Within r²SCAN, Ba2AgGa (Amm2, no. 38) is found to have a ΔE_f of -0.3 eV per atom.
NaReO4 (I41/a) was studied in DD-r2SCANH with spin-orbit coupling, where its theoretical electronic band gap equals 6.9 eV.
Li6BeO4 (Pban, no. 50) (temperature: 300, bands: hse06, carriers: holes, doping: 19) was studied in strained cells' stresses (r2SCAN), where its P-wave modulus M as provided to AMSET equals 187 GPa.
Li2MnSn (F-43m, no. 216) was studied in r²SCAN, where its mean atomic volume equals 18 Å3/atom.
KScOF2 (P4/mmm) was studied in r2SCAN+rVV10, where its mean atomic volume equals 14 Å3/atom.
Cu2MgGeSe4 (I-4) was studied in r2SCAN+rVV10, where its total magnetic moment per atom equals 0.0 Bohr magnetons per atom.
Within r2SCAN+rVV10, InBr3 (indium(III) bromide) (C2/m, no. 12) (gap: G0W0, wavelength: 230, thickness: 500) is found to have a theoretical Kane parameter E_p for the transition across the lowest direct bandgap of 1.48 eV.
Within PBE, AcIrB (Cmce, no. 64) is found to have a smallest principal plasma frequency of 2.03 eV, an intraband plasma frequency maximised over crystal directions of 2.35 eV, a Fermi velocity (RMS average) of 3.11 10⁵ m/s, a resistivity–mean free path product of 34.9 10⁻¹⁶ Ω m², a ρλ figure of merit along the optimum axis of 28.3 10⁻¹⁶ Ω m² and a ρ_0λ along the worst transport axis of 40.3 10⁻¹⁶ Ω m².
In the lab, CoPtO2 (R-3m) shows a resistivity of 2.1 μΩ cm (delafossite, single crystal, in the basal plane, 295 K, four-probe a.c. transport). platinum cobaltate delafossite was studied in r²SCAN, where its resistivity ρ at 300 K equals 4 μΩ-cm.
MgAl2Ge2 (P-3m1, no. 164) was studied in PBEsol, where its resistivity ρ at 300 K equals 64 μΩ-cm.
Within r²SCAN, LuTcB4 (Pmma, no. 51) is found to have a total magnetic moment per atom of 0.0 Bohr magnetons per atom.
Within Boltzmann equation in PET-OMat, on a structure that the potential relaxed and DFT didn't, VPtAl (F-43m, no. 216) (temperature: 300) is found to have a directionally averaged lattice contribution to the thermal conductivity at 300 K (MLFF + BTE) of 29.66 W/(m·K), a lattice thermal conductivity (LTC) along the highest-LTC direction, MLFF-based BTE, 300 K of 29.66 W/(m·K), a smallest eigenvalue of κ_lat (ML potential, phonon BTE, T = 300 K) of 29.66 W/(m·K), a ratio of κ_L along the most conductive direction to that along the least conductive at 300 K (Boltzmann transport, ML interatomic potential) of 1.00, an average lattice thermal conductivity without isotope scattering at 300 K from the Boltzmann transport equation with a machine-learned interatomic potential of 29.82 W/(m·K) and a phonon ⟨Γ/ω⟩ at 300 K (MLIP, BTE) of 0.6 %.
Within an optimally tuned hybrid (PBE-based), Cs4Br9Cl3 (Pm, no. 6) is found to have a tuned short-range Hartree–Fock exchange fraction of 43.1 % and a Wannier function spread (tuning orbital) of 8.22 Å².
Within at 0 K, r2SCAN, CsMoO3F (Cm) is found to have a maximum clamped Pockels coefficient r^S of 17.53 pm/V, a n³r^S in the optimum orientation of 125.0 pm/V and a highest ratio of constant-strain n³r to relative permittivity along the field of 12.72 pm/V.
TlVO2F2 (Amm2) was studied in HSE06, where its theoretical electronic band gap equals 3.4 eV.
Within r²SCAN, Ba2ZnO3 (Cmcm) (remark: without LO-TO splitting) is found to have a maximum zone-center phonon frequency (no LO-TO splitting) of 644 1/cm.
Within PBEsol, half-Heusler MgPtSb (wavelength: 633, thickness: 10) is found to have a minimum plasma frequency over polarization directions of 6.11 eV, an intermediate-to-maximum principal plasma frequency ratio of 1, a reflectivity at 633 nm of 32 %, a Q_LSP (−ε′/ε″) at 633 nm of 0.19, a color coordinate L* of 56 and an a* (CIE 1976 L*a*b*) of 10.
BaMn2Bi2 (I4/mmm) was studied in r²SCAN, where its theoretical density equals 7.36 g/cm^3, its signed distance to the hull of all other phases (positive above) equals -20 meV atom⁻¹ and its cohesive energy per atom equals 3.16 eV per atom.
Within HSE06, InAlWO6 (P42nm, no. 102) is found to have a theoretical minimum direct band gap of 3.35 eV, a theoretical density of 7.18 g/cm^3 and a signed distance to the hull of all other phases (positive above) of 74 meV atom⁻¹.
Within r2SCAN+rVV10, CaPb2As2 (P-3m1, no. 164) is found to have a total magnetic moment per atom of 0.0 Bohr magnetons per atom.
Within r2SCAN+rVV10, CsLi2As (Pmmn, no. 59) is found to have a total magnetic moment per atom of 0.0 Bohr magnetons per atom.
CsLuO2 (P3121, no. 152) was studied in r²SCAN, where its ΔE_f equals -2.8 eV per atom.
Y2O3 (R-3c) was studied in r²SCAN, where its total magnetic moment per atom equals 0.0 Bohr magnetons per atom.
Within r²SCAN, RbYCdSe3 (Cmcm, no. 63) is found to have a ΔE_f of -1.6 eV per atom.
Within a calculation of effective masses (r2SCAN on HSE06+D3's structure, without spin-orbit coupling), LiCaSb (Pnma, no. 62) is found to have an average effective mass of holes of 0.27 m0, a conduction-band density of states effective mass of 0.76 m0, an electron effective mass in the lightest direction of 0.21 m0, an electron effective mass in the heaviest direction of 1.32 m0, an energy separation to the next conduction band at the CBM of 0.59 eV and a valence-band DOS effective mass of 0.32 m0.
Experimentally, CaP2O6 (amorphous) has a formation enthalpy of -587 kcal/mol (298 K, glassy). CaP2O6 (calcium metaphosphate) (I41cd, no. 110) (treated as non-magnetic) was studied in r²SCAN, where its ΔE_f equals -2.7 eV per atom.
Within r²SCAN, Ca2Ni2H3 (R-3m, no. 166) (remark: the magnetic order is undecided) is found to have a total magnetic moment per atom of 0.0 Bohr magnetons per atom.
Within PBE, SrCaPd (Pnma) is found to have a theoretical density of 4.28 g/cm^3, a signed distance to the hull of all other phases (positive above) of 4 meV atom⁻¹, a cohesive energy per atom of 2.93 eV per atom and a density of states at the Fermi level of 0.43 per eV per atom.
When TaB2 (P6/mmm) is measured, the resistivity is 14 μΩ cm. Within r²SCAN, AlB2-type TaB2 (P6/mmm) is found to have a resistivity ρ at 300 K of 12 μΩ-cm.
In experiments on FeTe2 (Pnnm), the cohesive energy is 3.02 eV per atom (atomization enthalpy at 298 K, from formation enthalpy). In experiments on FeTe2 (frohbergite, Pnnm), the density is 8.094 g/cm³ (X-ray). Within r²SCAN, FeTe2 (Pa-3) is found to have a theoretical density of 6.98 g/cm^3, a signed distance to the hull of all other phases (positive above) of 47 meV atom⁻¹, a cohesive energy per atom of 3.11 eV per atom and a density of states at the Fermi level of 0.46 per eV per atom.
MgTi3N4 (R-3m, no. 166) was studied in PBEsol, where its resistivity of a square wire of width 8 nm at 300 K equals 56.0 μΩ-cm.
In experiments on GeS2 (I-42d), the volume is 22.88 Å³/atom (diffraction). GeS2 (Pmc21) was studied in r2SCAN+rVV10, where its mean atomic volume equals 23 Å3/atom.